Calculated properties

Calculations on NbCrPbCaO₆ in F4̄3m, No. 216 with PBE+U yield a net magnetic moment μ of 0.30 μB per atom. With DFT-PBEsol, we obtain for zirconium vanadium selenide (ZrVSe₄) in P4/mmm, No. 123 a net magnetic moment μ of 0.32 μB per atom. With DFT-r2SCAN, we obtain for the Mn-Fe-Ni compound MnFe₂Ni₉ in P3̄m1, No. 164 a net magnetic moment μ of 1.34 μB per atom. With DFT-PBE, we obtain for lithium nickel manganese oxide (Li₂NiMn₃O₈) in R3̄m, No. 166 (remark: not the ground state; doubtful) a net magnetic moment μ of 0.78 μB per atom. As measured, LiNi0.5Mn1.5O4 (alloy, spinel) has a saturation moment per atom of 0.469 μB (4.2 K). Calculations on chromium tin phosphide (Cr₃SnP) in P4̄2₁m, No. 113 with DFT-PBEsol (remark: doubtful) yield a net magnetic moment μ of 0.18 μB per atom. Calculations on bismuth ruthenium aluminum oxide (Bi₂RuAlO₆) in C2/m, No. 12 (under an applied pressure of 3 GPa) with DFT-PBEsol (remark: doubtful) yield a net magnetic moment μ of 0.07 μB per atom. Calculations on awaruite (Ni₃Fe) with DFT-PBEsol yield a net magnetic moment μ of 1.16 μB per atom. Experimentally, it has a saturation moment per atom of 1.183 μB (magnetic induction). Calculations on the Co-Cu compound CoCu in P3m1, No. 156 with DFT-PBEsol yield a net magnetic moment μ of 0.77 μB per atom. With DFT-PBE, we obtain for MnWO4 in Cmmm (spins ferromagnetic) a net magnetic moment μ of 0.71 μB per atom. Calculations on chromium bromide (CrBr₃) in R3̄, No. 148 (biaxial ε∥ = -1.5%, (0001) plane) with rev-vdW-DF2 yield a net magnetic moment μ of 0.75 μB per atom. As measured, unstrained CrBr3 (R-3) has a saturation moment per atom of 0.75 μB. With r²SCAN+rVV10, we obtain for WV3S4Te4 in P3m1 a net magnetic moment μ of 0.27 μB per atom. Calculations on 1T-CrS₂ with DFT-PBE yield a net magnetic moment μ of 0.71 μB per atom.